Computed values

When Ga5N2P2As in Imm2, #44 is calculated with PBEsol, the volume per atom is 17 A^3/atom.
We ran PBEsol on Sc4CSeS2 in I4/mmm and found that its volume per atom is 17 A^3/atom.
When La2YScO6 in P21/c, #14 is calculated with MACE-MPA-0 (machine-learned potential), the volume per atom is 15 A^3/atom.
When Sc4Mo4B3C3 in P-1 is calculated with PET-OMAD-S (machine-learned potential), the volume per atom is 13 A^3/atom.
When Al2Mo5 in R-3m, #166 is calculated with HSEsol, the volume per atom is 15 A^3/atom.
We ran MACE-MPA-0 (machine-learned potential) on Cr3GaC in Cmcm, #63 and found that its volume per atom is 11 A^3/atom.
We ran SevenNet-0 (machine-learned potential) on Cs3TlGa2O6 in C2/m, #12 and found that its volume per atom is 16 A^3/atom.
We ran SOGGA on Ba2N in R-3m, #166 and found that its volume per atom is 33 A^3/atom. In the lab, it shows a volume of 35.03 Å³/atom (293 K, diffraction).
We ran PET-OMat-S (machine-learned potential) on PbCdSTe in R3m and found that its volume per atom is 28 A^3/atom.
When RhPd5 in Cmmm, #65 is calculated with r2SCAN+D3(BJ)-ATM, the volume per atom is 15 A^3/atom.
When BaO2 in Immm, #71 is calculated with r2SCAN, the volume per atom is 18 A^3/atom. In experiments on BaO2 (I4/mmm), the volume is 16.52 Å³/atom (diffraction).
We ran PBEsol on ordered Al2Se0.5S1.5Te in Cm, #8 and found that its volume per atom is 26 A^3/atom.